{"formula": "ZrNb₂N₃", "sg": "R32", "xc": "WC", "D(E) averaged from about 0.4 eV below to about 0.4 eV above E_F [states/eV per atom]": 0.340}
{"formula": "Ti₃CoIr₂Al₆", "sg": "Cmmm", "case": "P = 5 GPa", "xc": "DFT-r2SCAN", "volume per atom [Å³ per atom]": 14}
{"formula": "InGa3P4", "sg": "Pmm2", "xc": "DFT-r2SCAN", "volume per atom [Å³ per atom]": 22}
{"formula": "Sr₆AlFeO₂", "sg": "Fm-3m", "case": "-1% axial strain in the [111] direction", "xc": "DFT-PBEsol", "remark": "without LO-TO splitting", "maximum zone-center phonon frequency (no LO-TO splitting) [cm-1]": 305}
{"formula": "In₅AlN₃P₃", "sg": "P3m1", "xc": "DFT-r2SCAN", "D(E) averaged from about 0.4 eV below to about 0.4 eV above E_F [states/eV per atom]": 0.053}
{"formula": "LaAlGe", "sg": "P6/mmm", "xc": "MACE-MPA-0 (machine-learned potential)", "formation enthalpy [eV atom⁻¹]": -0.6}
{"formula": "PbCaF₄", "sg": "P4/mmm", "xc": "DFT (LDA)", "theoretical E_g [eV]": 4.1}
{"formula": "RbKCdTe₂", "sg": "I-4m2", "xc": "PET-MAD-S 1.6+D3(BJ) (machine-learned potential)", "remark": "without LO-TO splitting", "maximum zone-center phonon frequency (no LO-TO splitting) [cm-1]": 208}
{"formula": "CoSi (cobalt monosilicide)", "sg": "Pnma", "case": "(001)-plane biaxial strain: -1.2%", "xc": "DFT-r2SCAN", "volume per atom [Å³ per atom]": 11}
{"formula": "CaNi2Si2N", "sg": "I4/mmm", "xc": "DFT-PBEsol", "formation enthalpy [eV atom⁻¹]": -0.8}
{"formula": "V₂TiMoS₈", "sg": "Pmm2", "xc": "vdW-DF2", "D(E) averaged from about 0.4 eV below to about 0.4 eV above E_F [states/eV per atom]": 0.537, "spin polarization near E_F [%]": 20.30, "largest single-site spin moment (m_max) [Bohr magnetons]": 0.849}
{"formula": "CuRh2Al4", "sg": "Cmmm", "xc": "DFT-r2SCAN", "D(E) averaged from about 0.2 eV below to about 0.2 eV above E_F [states/eV per atom]": 0.348}
{"formula": "Fe₆CoNi₂Si₃", "sg": "Imm2", "xc": "SevenNet-0 (machine-learned potential)", "formation enthalpy [eV atom⁻¹]": -0.4}
{"formula": "GaAl₂P₃", "sg": "C222", "xc": "DFT-PBEsol", "lowest optical phonon frequency at Γ (imaginary shown as negative) [cm-1]": 101.8, "mean κ_lat (T = 300 K) [W m-1 K-1]": 33.42, "directionally averaged lattice thermal conductivity at room temperature without isotope scattering [W m-1 K-1]": 34.00}
{"formula": "PdLiIn₂", "sg": "Fm-3m", "xc": "SCAN", "D(E) averaged from about 0.2 eV below to about 0.2 eV above E_F [states/eV per atom]": 0.221, "⟨v_F⟩ [10⁵ m/s]": 12.11}
{"formula": "Sr₂Cu₂InSi", "sg": "P4mm", "xc": "DFT-r2SCAN", "ρ(300 K) [uOhm cm]": 30}
{"formula": "In₂AlGa₃P₆", "sg": "P1", "xc": "GFN1-xTB (tight binding)", "volume per atom [Å³ per atom]": 23}
{"formula": "ordered AlAs₀.₆Sb₀.₄", "sg": "R3m", "xc": "DFT-PBEsol", "transverse wave speed c_T in a polycrystalline solid [km/s]": 2.940, "Debye temperature from elastic wave velocities [K]": 331.8}
{"formula": "Li₂O (lithia)", "sg": "Fm-3m", "xc": "MS-PBEl", "volume per atom [Å³ per atom]": 8, "measured": "volume = 8.26 Å³/atom (diffraction)"}
{"formula": "SrRuPb2O6", "sg": "R-3", "xc": "DFT-r2SCAN", "formation enthalpy [eV atom⁻¹]": -1.6}
{"formula": "Y2CoPtB", "sg": "P4/mmm", "case": "+3% biaxial strain in the (110) plane", "xc": "BLYP", "D(E) averaged from about 0.2 eV below to about 0.2 eV above E_F [states/eV per atom]": 0.728, "strain energy E_s [meV per atom]": 20.09, "average in-plane stress (tensile positive) [GPa]": 5.387}
{"formula": "MgGa₂TeSe₃", "sg": "P1", "xc": "DFT-r2SCAN", "static dielectric constant ε_0": 9}
{"formula": "GaAl₂Sb₃", "sg": "I-4m2", "case": "P = 1 GPa", "xc": "PET-OMat-S (machine-learned potential)", "lowest optical phonon frequency at Γ (imaginary shown as negative) [cm-1]": 58.16, "mean κ_lat (T = 300 K) [W m-1 K-1]": 30.41, "lattice contribution to the thermal conductivity normal to the c axis at room temperature [W m-1 K-1]": 32.81, "directionally averaged lattice thermal conductivity at room temperature without isotope scattering [W m-1 K-1]": 30.92}
{"formula": "Hg₃Ag", "sg": "Cmmm", "xc": "PET-OMat-S (machine-learned potential)", "formation enthalpy [eV atom⁻¹]": 0.1}
{"formula": "Ir₂SOCl₂", "sg": "Pm", "xc": "HSE06+D3", "volume per atom [Å³ per atom]": 18}
{"formula": "Cu2HgSnSe3Te", "sg": "Cm", "xc": "DFT-r2SCAN", "a-axis lattice constant [Å]": 8.440, "unit-cell edge length b [Å]": 8.427, "c [Å]": 7.185, "D_calc [g/cm³]": 6.468, "mean nearest-neighbour (NN) spacing [Å]": 2.496, "lattice parameter β (conventional cell) [degrees]": 125.4}
{"formula": "TaNbC", "sg": "P-1", "xc": "DFT-PBEsol", "volume per atom [Å³ per atom]": 14}
{"formula": "Rb₂BaSn₂Te₄", "sg": "C2/m", "xc": "DFT-HSE06", "volume per atom [Å³ per atom]": 41}
{"formula": "ordered Ge₀.₂₅Si₀.₇₅O₂", "sg": "P-4", "xc": "rigid-ion Morse (force field)", "remark": "doubtful", "volume per atom [Å³ per atom]": 18}
{"formula": "zinc-blende aluminium arsenide", "sg": "F-43m", "case": "(110)-plane biaxial strain: -0.75%", "xc": "GW (G₀W₀@HSE06)", "theoretical minimum direct band gap [eV]": 3.406, "measured": "unstrained AlAs (cubic, F-43m): smallest direct gap = 2.95 eV"}
{"formula": "Ti₂InC MAX phase", "xc": "DFT-HSE06", "theoretical E_g [eV]": 0.0, "measured": "band gap = 0 eV (a metal, no gap)"}
{"formula": "TiIrPtFe", "sg": "Pmmm", "xc": "LAK", "remark": "doubtful", "net magnetic moment μ [μB per atom]": 0.7}